Computed values

| compound | symmetry | system | method | remark | result | experimental value |
|---|---|---|---|---|---|---|
| AgIn3 | P6_3/mmc, no. 194 | Ni_Ag, substituted fraction x = 1/6 | PBEsol | - | substitution energy 0.23 eV | - |
| CuAgAl2Se4 | I-4, no. 82 | neutral V_Cu, calculated in a cell of 32 atoms | PBEsol | - | mean outward shift of the defect site's first shell of neighbours -0.116 Å; largest shift of a host atom 0.137 Å | - |
| K3P | P63/mmc | (0001) surface, 19.4 Å film | LDA | - | mean distance to the nearest neighbour 3.209 Å; distance between the film's outermost nuclei 17.95 Å; shortest distance between two atoms 3.165 Å | - |
| W3Mo2 (010) surface | Fmmm, no. 69 | slab thickness = 6.7 Å | PET-MAD-S 1.6 (machine-learned potential) | - | surface energy 3.31 J/m² | - |
| W2S3Se | Pm, no. 6 | two-dimensional (2D) nanosheet, N = 2 layers | LDA | - | mean electron effective mass 0.27 electron masses | - |
| ZnCdIn4O8 | F-43m, no. 216 | - | PBEsol | doubtful | mean electronic relative permittivity 4.928; long-wavelength refractive index (mean over directions) 2.220 | - |
| InGa3P3As | P3m1, no. 156 | - | PBEsol | - | lattice constant a 3.947 Å; lattice constant c 13.04 Å | - |
| theta-Al2O3 (100) surface | - | slab thickness = 5.8 Å | PBE | - | mean distance to the nearest neighbour 1.799 Å; distance between the film's outermost nuclei 3.926 Å; shortest distance between two atoms 1.781 Å | - |
| HfSTe | - | Bi_Te in a sheet, 8.33% Bi-doped | PBE | - | density of states within about 0.4 eV of the Fermi level 0.260 states/eV per atom | - |
| Cs3HF2 | Immm | (001) surface, 6.4 Å film | HSE06@PBE | - | theoretical smallest direct gap 4.039 eV | - |
| BaNi2P2 (100) surface | I4/mmm, no. 139 | slab thickness = 7.9 Å | MACE-MPA-0 (machine-learned potential) | - | surface energy 0.86 J/m² | - |
| TaNbC2 | P-6m2 | (11-20) surface, 5.6 Å film | PBEsol | - | work function 4.08 eV | - |
| MgCuAs | P4/nmm, no. 129 | - | LDA | - | density of states within about 0.4 eV of the Fermi level 0.098 states/eV per atom | - |
| TiN | - | (110) film, about 9 Å thick, with Ta for the outermost Ti | revPBE | - | net magnetic moment 0.06 μB per atom | - |
| Mn2GaSi (100) surface | Pmn2_1, no. 31 | slab thickness = 7.7 Å | LDA | - | work function 4.69 eV | - |
| CsHClF (010) surface | Ima2, no. 46 | slab thickness = 10.3 Å | optB86b-vdW | - | electron affinity 1.90 eV | - |
| AgPdAl2 | Fm-3m | neutral Ag vacancy, 32-atom cell, from the pure elements | r2SCAN | doubtful | formation energy -0.18 eV | - |
| Li2CdGeS4 | Pmn2_1, no. 31 | - | PBEsol | - | mean electron effective mass 0.26 electron masses | - |
| 3C-SiC (110) surface | F-43m, no. 216 | 6.2 Å thick hydrogen-passivated film | r2SCAN | doubtful: it includes the strain energy of another functional's geometry | surface energy relative to the bulk and H2 molecules -0.047 J/m² | - |
| FeS | - | two-dimensional (2D) nanosheet | LDA | - | density of states within about 0.4 eV of the Fermi level 0.530 states/eV per atom | - |
| zinc-blende AlP | F-43m, no. 216 | - | PBE | - | lattice constant a 5.505 Å; density 2.307 g/cm³; mean distance to the nearest neighbour 2.384 Å; mean distance from P to its 4 nearest neighbours 2.384 Å | a = 5.451 Å (cubic), density 2.4 g/cm³ (cubic, 300 K) |
| rock-salt ZrC (001) surface | - | slab thickness = 4.7 Å | PET-MAD-S 1.6 (machine-learned potential) | - | surface energy 1.87 J/m² | ZrC (Fm-3m): mean surface energy 0.9 J/m² |
| W3GeSi5 (010) surface | Fmm2, no. 42 | slab thickness = 13.7 Å | PET-OMat-S (machine-learned potential) | - | surface energy 2.04 J/m² | - |
| GaAl2Bi3 (010) surface | Imm2, no. 44 | slab thickness = 13.5 Å | r2SCAN | - | surface energy 0.50 J/m² | - |
| alpha-SnSe | - | - | rev-vdW-DF2 | - | formation energy -0.47 eV per atom | formation enthalpy -89.96 kJ/mol |
| Hf2TiS6 | C2/m, no. 12 | two-dimensional (2D) nanosheet, N = 2 layers | PBE | - | ionization potential 6.13 eV | - |
| Sb2Se3 | Pnma, no. 62 | two-dimensional (2D) nanosheet, N = 2 layers | MACE-MPA-0+D3(BJ) (machine-learned potential) | - | cleavage energy 0.50 J/m² | - |
| marcasite-type OsP2 (010) surface | Pnnm, no. 58 | slab thickness = 17.7 Å | AM05 | doubtful: it includes the strain energy of another functional's geometry | surface energy 2.16 J/m² | - |
| Ni3Zn3Ge2 | Pmm2, no. 25 | - | r2SCAN | - | formation energy -0.04 eV per atom | - |
| TaPt3SSe7 | P3m1, no. 156 | neutral V_Pt (site 2 of 3), calculated in a cell of 36 atoms | PBE+D3(BJ) | - | mean outward shift of the defect site's first shell of neighbours 0.004 Å; largest shift of a host atom 0.093 Å | - |
| CoNiSi4 | I41/amd | - | LDA | - | density of states within about 0.4 eV of the Fermi level 0.183 states/eV per atom | - |
| La6In2CO | P4/mmm, no. 123 | Ba_La (next to 2 C), 8.33% Ba-doped | PBE | - | lattice constant a 5.199 Å; lattice constant c 10.43 Å; mean distance from the doped site to its 2 nearest neighbours 2.815 Å; change in volume per atom 1.781 % | - |